Computed values

r²SCAN+U run on tetragonal barium molybdate finished: bulk modulus = 63 GPa; vs experimental value: bulk modulus 56 GPa (scheelite, high-pressure synchrotron powder X-ray diffraction)
DFT (r2SCAN) run on (010)-oriented strontium zirconate surface (Cmcm) finished: surface energy = 1.27 J/m2
fully quasi-harmonic phonons in HSE06 (with r²SCAN's k-mesh correction) run on magnesium silicide (Fm-3m) finished: mean linear thermal expansion at 300 K in the full quasi-harmonic approximation by HSE06 = 14.6 10⁻⁶/K; vs experimental value: linear thermal expansion coefficient 14.8 10⁻⁶/K (CaF2 type)
DFT (r2SCAN) run on 2H-silver gallium oxide (P63/mmc) finished: lattice thermal conductivity along a at 300 K by the Boltzmann equation in r2SCAN = 20.38 W/(m K), lattice thermal conductivity along b at 300 K by the Boltzmann equation in r2SCAN = 20.38 W/(m K), lattice thermal conductivity along c at 300 K by the Boltzmann equation in r2SCAN = 28.27 W/(m K), free path beyond which half of the heat is carried at 300 K by the Boltzmann equation in r2SCAN = 46.1 nm, mean lattice thermal conductivity with one isotope of each element at 300 K by the Boltzmann equation in r2SCAN = 23.36 W/(m K), share of the heat-carrying phonons' scattering that is by four-phonon collisions at 300 K by the Boltzmann equation in r2SCAN = 12.2 %
hybrid DFT (HSE06) run on Al1 Na1 S2 (I-42d) finished: calculated least direct gap = 4.77 eV
DFT (r2SCAN) run on Au1 K2 P1 (Cmcm) finished: net magnetic moment = 0.00 μB/atom
hybrid DFT (HSE06) run on Sn2 Te3 (Pnma) finished: volume = 33.7 Å³/atom
DFT (r2SCAN) run on (010)-oriented Ag6 In2 Zn1 surface (Cmcm) finished: work function = 4.22 eV
G0W0 from r²SCAN run on Sc2CoIn8 (P4/mmm) finished: lifetime of electrons at 2 eV by G0W0 = 8.6 fs, inelastic mean free path of electrons at 2 eV by G0W0 = 2.6 nm, inelastic mean free path of electrons at 5 eV by G0W0 = 1.0 nm, lifetime of holes at 2 eV by G0W0 = 4.3 fs, inelastic mean free path of holes at 2 eV by G0W0 = 2.1 nm
DFT (r2SCAN) run on Ni3 Zn9 Zr1 (C2/m) finished: net magnetic moment = 0.00 μB/atom
OFR2 run on Cu2 Nb1 Ni5 (I4/mmm) finished: formation energy = 0.03 eV/atom
r²SCANh run on Be2 Cu1 Ga1 Te4 (I-4) finished: formation energy = -0.44 eV/atom